Compound & Symmetry & Theory & Cell volume per atom [Å3/atom] & experiment \\
\hline
Na7Sr8Mn8CuH48 & Imm2, No. 44 & r2SCAN meta-GGA & 11.3 & - \\
Ag2HgSiO4 & Fmm2, No. 42 & HSE06 hybrid DFT & 14.6 & - \\
AgC6F5 & Cmcm, No. 63 & r2SCAN+rVV10 & 12.5 & volume = 13.15 Å³/atom (173 K, diffraction) \\
SrPd4Bi2 & P42/mnm, No. 136 & r2SCAN meta-GGA & 21.4 & - \\